{"compound": "ZrTi₂V₆Mn₃", "space_group": "Immm", "method": "GGA-PBEsol", "enthalpy of formation [eV atom⁻¹]": -0.11}
{"compound": "PdAu₅InSb", "space_group": "Amm2", "method": "HSE", "enthalpy of formation [eV atom⁻¹]": -0.15}
{"compound": "La2AgAs2S", "space_group": "C2/m", "method": "r²SCAN", "enthalpy of formation [eV atom⁻¹]": -1.45}
{"compound": "Ba2PN3", "space_group": "Cmcm", "method": "GGA-PBEsol", "enthalpy of formation [eV atom⁻¹]": -0.97}
{"compound": "andalusite (Al₂SiO₅)", "method": "r²SCAN+rVV10", "enthalpy of formation [eV atom⁻¹]": -3.25, "measured": "formation enthalpy -2592 kJ/mol (298 K, NIST-JANAF thermochemical tables)"}
{"compound": "Ba₂F₅", "space_group": "Ibam", "method": "mBEEF", "remark": "doubtful: it includes the strain energy of another functional's geometry", "enthalpy of formation [eV atom⁻¹]": -3.55}
{"compound": "BaThSb₂", "space_group": "R3̄m", "method": "PBEsol+SOC", "remark": "doubtful: it includes the strain energy of another functional's geometry", "enthalpy of formation [eV atom⁻¹]": -0.99}
{"compound": "Sr4Ca2Pt3Li3", "space_group": "P1", "method": "r²SCAN", "enthalpy of formation [eV atom⁻¹]": -0.53}
{"compound": "CaB₂N₃H₁₃", "space_group": "P2₁/c", "method": "LDA", "remark": "doubtful: it includes the strain energy of another functional's geometry", "enthalpy of formation [eV atom⁻¹]": -0.65}
{"compound": "Ca₂Sn₂TeSeO₁₂", "space_group": "C2", "method": "MACE-MPA-0 (machine-learned potential)", "enthalpy of formation [eV atom⁻¹]": -1.83}
{"compound": "BeAg₂SnTe₄", "space_group": "I4̄", "method": "r²SCAN", "enthalpy of formation [eV atom⁻¹]": -0.24}
{"compound": "Ag₄Sn", "space_group": "I4/m", "method": "MS-PBEl", "remark": "doubtful: it includes the strain energy of another functional's geometry", "enthalpy of formation [eV atom⁻¹]": -0.04}
{"compound": "Hf₄PtS₁₀", "space_group": "C2/m", "method": "HSE06+D3(BJ)", "remark": "doubtful: it includes the strain energy of another functional's geometry", "enthalpy of formation [eV atom⁻¹]": -1.56}
{"compound": "Mg₃SeTe₂", "space_group": "Cc", "method": "BLYP", "remark": "doubtful: it includes the strain energy of another functional's geometry", "enthalpy of formation [eV atom⁻¹]": -1.18}
{"compound": "Mg₂InSbO₆", "space_group": "R3", "method": "r²SCAN", "enthalpy of formation [eV atom⁻¹]": -2.25}
{"compound": "Ca₃Hg₂P₄", "space_group": "C2/m", "method": "GGA-PBEsol", "enthalpy of formation [eV atom⁻¹]": -0.74}
{"compound": "MoRuAl", "space_group": "I4mm", "method": "r²SCAN", "enthalpy of formation [eV atom⁻¹]": -0.41}
{"compound": "Na₂ZnSnS₄", "space_group": "I4̄2m", "method": "MACE-MPA-0+D3(BJ) (machine-learned potential)", "enthalpy of formation [eV atom⁻¹]": -0.87}
{"compound": "MgSiSbAs", "space_group": "I2₁2₁2₁", "method": "PET-OMAD-S (machine-learned potential)", "enthalpy of formation [eV atom⁻¹]": -0.13}
{"compound": "Ni2Al2Se5", "space_group": "P-3m1", "method": "HSE", "remark": "not the ground state; doubtful: it includes the strain energy of another functional's geometry", "enthalpy of formation [eV atom⁻¹]": -0.59}
{"compound": "Ta₄V₄Fe₃Co", "space_group": "P4/nbm", "method": "r²SCAN", "enthalpy of formation [eV atom⁻¹]": 0.09}
{"compound": "cubic Cs₂NaAlF₆", "method": "r²SCAN", "enthalpy of formation [eV atom⁻¹]": -3.43}
{"compound": "IrRh3", "space_group": "I4/mmm", "method": "HSE", "remark": "doubtful: it includes the strain energy of another functional's geometry", "enthalpy of formation [eV atom⁻¹]": -0.01}
{"compound": "Hf₅ZrAlAs₂", "space_group": "Amm2", "method": "r²SCAN", "enthalpy of formation [eV atom⁻¹]": -0.71}
{"compound": "Cs₂Cd₂SPo₂", "space_group": "C2/m", "method": "r²SCAN", "enthalpy of formation [eV atom⁻¹]": -0.92}
{"compound": "BaAl₄O₇", "space_group": "C2/c", "method": "r²SCAN+D3(BJ)-ATM", "enthalpy of formation [eV atom⁻¹]": -3.33}
{"compound": "NbNi3", "space_group": "P63/mmc", "method": "HSE", "remark": "doubtful: it includes the strain energy of another functional's geometry", "enthalpy of formation [eV atom⁻¹]": -0.21, "measured": "NbNi3 (Pmmn): formation enthalpy -130 kJ/mol (give or take 0.049, by calorimetry)"}
{"compound": "Mg₃Ir₂RhGa₃", "space_group": "P6̄2m", "method": "LDA", "remark": "doubtful: it includes the strain energy of another functional's geometry", "enthalpy of formation [eV atom⁻¹]": -0.47}
{"compound": "ZrSnPtSe₆", "space_group": "Cm", "method": "r²SCAN+rVV10", "enthalpy of formation [eV atom⁻¹]": -0.79}
{"compound": "ZnCdHgS₃", "space_group": "Cc", "method": "HSE", "enthalpy of formation [eV atom⁻¹]": -0.66}
{"compound": "Zr₅Se₂S₂", "space_group": "C2/m", "method": "GGA-PBEsol", "enthalpy of formation [eV atom⁻¹]": -1.33}
{"compound": "Sc₃Ru₂Ir", "space_group": "P3̄m1", "method": "r²SCAN+SOC", "remark": "doubtful: it includes the strain energy of another functional's geometry", "enthalpy of formation [eV atom⁻¹]": -0.80}